Calculated properties

Task: estimate the DFT (PBEsol) result for Rb₂AuCl in Cmcm (-1.2% uniaxial strain along [010]).
Answer: calculated smallest valence-to-conduction band gap at the same k-point 0.240 eV

Q: What does HSE06 hybrid DFT give for ordered Mg₀.₅Hg₀.₅S in P4̄m2 (-3% uniaxial strain along [100])?
A: The calculated smallest valence-to-conduction band gap at the same k-point is 1.905 eV.

Q: What does HISS give for Pb2SeTe in P4/nmm (+1.6% biaxial strain in the (001) plane)?
A: The calculated smallest valence-to-conduction band gap at the same k-point is 0.989 eV, the energy relative to the unstrained structure is 6.203 meV per atom and the average of the two in-plane principal stresses (tension taken as positive) is 1.881 GPa.
Experiment gives unstrained PbSe0.5Te0.5 (alloy, Fm-3m) a band gap of 0.3 eV (300 K, optical gap).

Task: estimate the DFT-LDA result for Li₄AgCl₅ in R3m (+2% uniaxial strain along [1-100]).
Answer: calculated smallest valence-to-conduction band gap at the same k-point 2.504 eV

Q: What does HSE06 hybrid DFT give for potassium hexafluoroniobate in Fm3̄m?
A: The calculated smallest valence-to-conduction band gap at the same k-point is 7.845 eV.

Task: estimate the PBE0 result for Rb₂BiIO₆ in Fm3̄m (on the lattice of K2BiIO6).
Answer: calculated smallest valence-to-conduction band gap at the same k-point 4.046 eV

Q: What does HSE06 hybrid DFT give for Ag2SnSTe2 in Cmc21?
A: The calculated smallest valence-to-conduction band gap at the same k-point is 0.649 eV.

Task: estimate the HSE06 hybrid DFT result for Ga₃PN₂ in Cmc2₁ (on the lattice of Ga3AsN2).
Answer: calculated smallest valence-to-conduction band gap at the same k-point 2.608 eV

Task: estimate the Hartree-Fock result for NaAlO2 in P41212.
Answer: calculated smallest valence-to-conduction band gap at the same k-point 13.80 eV

Task: estimate the M06-HF result for YSbO₃ in R3m.
Answer: calculated smallest valence-to-conduction band gap at the same k-point 10.84 eV

Task: estimate the HSE06+D3(BJ) result for Hf2PtS4Se2 in C2/m.
Answer: calculated smallest valence-to-conduction band gap at the same k-point 1.583 eV and hole effective mass (harmonic mean over directions) 0.343 m0

Task: estimate the QSGW result for ordered In₀.₅Al₀.₅P in P3m1 (-2.25% uniaxial strain along [0001]).
Answer: calculated smallest valence-to-conduction band gap at the same k-point 2.682 eV
Measurements on In0.5Al0.5P (alloy, F-43m) find a smallest direct gap of 2.69 eV (film, 5 K).

Q: What does B1WC give for CsKRbIrH₆ in F4̄3m?
A: The calculated smallest valence-to-conduction band gap at the same k-point is 4.451 eV.

Task: estimate the AM05 result for NaAlPH in P6₃mc (at 5 GPa).
Answer: calculated smallest valence-to-conduction band gap at the same k-point 2.954 eV

Q: What does BEEF-vdW give for LiKMoO₄ in I4̄ (on the lattice of LiAgMoO4)?
A: The calculated smallest valence-to-conduction band gap at the same k-point is 4.511 eV.

Task: estimate the HSE06+D3(BJ) result for sulphur trioxide in P2₁/c (+2.25% biaxial strain in the (001) plane).
Answer: calculated smallest valence-to-conduction band gap at the same k-point 7.750 eV, energy relative to the unstrained structure 1.860 meV per atom and average of the two in-plane principal stresses (tension taken as positive) 0.983 GPa

Task: estimate the r2SCAN meta-GGA result for In₂SnBr₂I₂ in C2/m.
Answer: calculated smallest valence-to-conduction band gap at the same k-point 1.681 eV

Task: estimate the HSE06+D3 result for 2H-gallium(II) sulfide.
Answer: calculated smallest valence-to-conduction band gap at the same k-point 2.812 eV
In the lab, it shows a smallest direct gap of 2.79 eV (powder, diffuse reflectance).

Task: estimate the BEEF-vdW result for Cd3Zn2S4Se in R3m (-1.5% uniaxial strain along [11-20]).
Answer: calculated smallest valence-to-conduction band gap at the same k-point 0.621 eV

Task: estimate the DD-RSH-CAM result for SrMgS₄ in I222.
Answer: calculated smallest valence-to-conduction band gap at the same k-point 3.941 eV

Q: What does HSE06 hybrid DFT give for lithium hexafluoroniobate in C2/m?
A: The calculated smallest valence-to-conduction band gap at the same k-point is 7.460 eV.

Q: What does evGW@r2SCAN give for tetragonal scheelite BVO in I4₁/a (+1% biaxial strain in the (001) plane)?
A: The calculated smallest valence-to-conduction band gap at the same k-point is 4.165 eV.

Task: estimate the r2SCANh result for SnSe₂O₆ in P2₁/c (+2.4% biaxial strain in the (100) plane).
Answer: calculated smallest valence-to-conduction band gap at the same k-point 5.043 eV

Q: What does HSE06 hybrid DFT give for GaAl₂AsSb₂ in P3m1?
A: The calculated smallest valence-to-conduction band gap at the same k-point is 0.435 eV.